Computed values

ordered TiPdAuIn0.5Al0.5 [No. 115] was studied in BEEF-vdW, where its V/N equals 17.1 A^3/atom.

ordered CoSi0.75Ge1.25 [No. 215] was studied in DFT-PBEsol, where its E_form equals -0.32 eV/atom.

YPdP [P63/mmc] (+3% biaxial strain in the (0001) plane, other dimensions held) was studied in PET-OMat-S (machine-learned potential) (remark: without LO-TO splitting), where its top zone-centre optical mode equals 249 cm⁻¹.

Al2At3 [No. 141] (on the lattice of Tl2At3) was studied in HSE03 (remark: doubtful: the k-mesh, or the interpolation on it, may be too coarse), where its near-Fermi-level density of states (DOS, window half-width ≈ 0.2 eV) equals 0.085 states/eV per atom.

ordered Mg0.25Cd0.75S [No. 160] (-3% biaxial strain in the (10-10) plane) was studied in hybrid DFT (HSE06) (remark: without LO-TO splitting), where its top zone-centre optical mode equals 381 cm⁻¹.

Within vdW-DF, ordered BaTeSe0.5S0.5 [No. 1] (-1.2% biaxial strain in the (001) plane) is found to have a V/N of 39.0 A^3/atom.

AgCd2BaSi [No. 107] was studied in PET-OMAD-S (machine-learned potential), where its E_form equals -0.26 eV/atom.

Within hybrid DFT (HSE06), Mo4VRu [P4/mmm] (remark: doubtful: it includes the strain energy of another functional's geometry) is found to have an E_form of 0.01 eV/atom.

Within MACE-MPA-0 (machine-learned potential), Ti6CSb [No. 148] is found to have a V/N of 16.1 A^3/atom.

Within DFT (LDA), FeLuNO [No. 123] is found to have a near-Fermi-level density of states (DOS, window half-width ≈ 0.2 eV) of 0.751 states/eV per atom, a mean Fermi velocity ⟨v_F⟩ of 2.460 10⁵ m/s, a spin polarization ratio near the Fermi energy of -71.43 % and a maximum spin magnetic moment on a single atom of 3.249 μB.

GaPOS3 [No. 1] was studied in DFT (r2SCAN), where its total (electronic + ionic) dielectric constant equals 7.1.

Within DFT-PBEsol, vacancy-ordered double perovskite rubidium hexabromotellurate [No. 225] is found to have a V/N of 34.2 A^3/atom.

Within hybrid DFT (HSE06), HCdOF [No. 62] (remark: without LO-TO splitting) is found to have a top zone-centre optical mode of 3716 cm⁻¹.

Within revTPSS, ordered Ga0.25Al0.75Sb0.75As0.25 [No. 25] (+1.5% biaxial strain in the (100) plane) is found to have a calculated bandgap of 0.57 eV.

ZnCu2AsS4 [No. 121] was studied in DFT (r2SCAN), where its calculated bandgap equals 0.00 eV.

IrNaS2 [No. 164] was studied in DFT-PBEsol, where its E_form equals -0.76 eV/atom.

BeHgZn2S4 [R3m] was studied in DFT-PBEsol, where its hole conductivity effective mass (directional harmonic mean) equals 0.449 m_e, its isotropic shear modulus μ (Hill approximation) equals 30.26 GPa, its E_VRH equals 79.98 GPa, its elastic stiffness c11 equals 111.5 GPa and its elastic stiffness c12 equals 49.34 GPa.

Within PET-OMAD-S (machine-learned potential), Nb2RuAl3 [R-3m] is found to have a V/N of 15.2 A^3/atom.

ordered Cs0.5Rb0.5F [No. 123] was studied in r2SCAN+D4, where its calculated direct gap E_g,dir equals 7.014 eV.

Bi2Ag3K3 [No. 166] was studied in MACE-MPA-0 (machine-learned potential), where its isotropic shear modulus μ (Hill approximation) equals 8.68 GPa, its E_VRH equals 22.85 GPa, its elastic stiffness c11 equals 34.42 GPa, its elastic stiffness c12 equals 12.65 GPa, its elastic stiffness c13 equals 13.42 GPa and its elastic stiffness c33 equals 38.13 GPa.

zinc sulfide [No. 160] (+1.5% biaxial strain in the (0001) plane) was studied in DFT (r2SCAN), where its V/N equals 20.0 A^3/atom. In the lab, unstrained ZnS (16-layer polytype, P63mc) shows a volume of 19.78 Å³/atom (diffraction).

Ga2MgGeN4 [No. 121] was studied in DFT-PBEsol, where its total (electronic + ionic) dielectric constant equals 9.8.

Mo2YLaN6 [No. 38] was studied in HISS, where its calculated bandgap equals 2.05 eV.

LuYH4 [No. 123] (1 + 1 superlattice) was studied in WC, where its near-Fermi-level density of states (DOS, window half-width ≈ 0.4 eV) equals 0.212 states/eV per atom.

Al2ZnSiN4 [No. 6] was studied in QSGW, where its calculated direct gap E_g,dir equals 5.107 eV.

Au2ThRb2Se4 [No. 12] (on the lattice of Rb2ThAu2Te4) was studied in DFT-PBEsol, where its lowest optical phonon frequency at Γ (imaginary shown as negative) equals 17.01 cm⁻¹.

AuSbO4 [No. 82] was studied in DFT (r2SCAN) (remark: doubtful: two programs disagree under PBEsol), where its E_form equals -0.72 eV/atom.

Within DFT-PBEsol, In2AuPt5 [No. 139] is found to have a bulk modulus B of 215 GPa.

SnAu2Y [No. 139] was studied in DFT-PBEsol, where its calculated bandgap equals 0.00 eV.

Within N12, B2NP [P3m1] (+3% biaxial strain in the (10-10) plane, other dimensions held) is found to have a strain energy of 26.85 meV/atom and an average in-plane stress (tensile positive) of 16.14 GPa.

ordered HgSe0.25Te0.75 [No. 25] was studied in PET-MAD-S 1.6+D3(BJ) (machine-learned potential), where its bulk modulus B equals 42 GPa.

Within hybrid DFT (HSE06), vacancy-ordered double perovskite rubidium hexabromotitanate(IV) is found to have a calculated bandgap of 2.66 eV.